formula, symmetry, case, method, remark, result, expt.
ZnO, F-43m, -3% biaxial strain in the (110) plane, DFT (PBEsol), without LO-TO splitting, top zone-centre optical mode 420 cm^-1, "ZnO (P63mc): highest zone-centre phonon 552 cm⁻¹ (the silent B1 mode, at 10 K, by inelastic neutron scattering, on a single crystal)"
orthorhombic MoO3, Cmcm, -, rev-vdW-DF2, -, formation enthalpy -2.1 eV atom⁻¹, MoO3 (Pnma): formation enthalpy -174 kcal/mol (298 K)